With DFT-r2SCAN, we obtain for Pt5HgZn4 (space group P4/mmm) a formation energy of -0.50 eV/atom.
Calculations on SnCs2F6 (space group P-3m1) with DFT-r2SCAN yield a formation energy of -3.02 eV/atom.
Calculations on In2CuSe3Cl (space group Cm) with HSE06+D3 yield a formation energy of -0.67 eV/atom.
With DFT-HSE06, we obtain for BeGa2SnO6 (space group Pnma) a formation energy of -2.05 eV/atom.
Calculations on Sn2Sb (space group R-3m) with DFT-r2SCAN yield a formation energy of 0.02 eV/atom.
With HSE06+D3, we obtain for SnS2 (space group R-3m) a formation energy of -0.51 eV/atom. As measured, SnS2 (P-3m1) has a formation enthalpy of -150 kJ/mol, or -0.53 eV/atom (298 K, thermochemical tables).
With DFT-r2SCAN, we obtain for ZnSc2B6 (space group P6/mmm) a formation energy of -0.51 eV/atom.
With DFT-r2SCAN, we obtain for Be4RuFe5Si6 (space group I4/mmm) a formation energy of -0.27 eV/atom.
Calculations on Y2AsBr2 (space group P63/mmc) with vdW-DF3-opt2 yield a formation energy of -1.68 eV/atom.
Calculations on TlSe-type In0.5Ga0.5Te with DFT-r2SCAN yield a formation energy of -0.36 eV/atom.
With DFT-r2SCAN, we obtain for IrCoSb6 (space group Pmmn) a formation energy of -0.26 eV/atom.
Calculations on Cu6MnTaS8 (space group P-4m2) with DFT-r2SCAN yield a formation energy of -0.60 eV/atom.
With r²SCAN+rVV10, we obtain for Y3Ca2Te4Cl2 (space group P-3m1) a formation energy of -1.94 eV/atom.
With DFT-r2SCAN, we obtain for ZnRh2Se4 (space group Fd-3m) a formation energy of -0.60 eV/atom.
Calculations on Cu2WTe4 (space group I-42m) with r²SCAN+rVV10 yield a formation energy of -0.06 eV/atom.
With DFT-r2SCAN, we obtain for Mo3Si (space group I-42m) a formation energy of -0.23 eV/atom. As measured, Mo3Si (Pm-3n) has a formation enthalpy of -27.82 kcal/mol (298 K).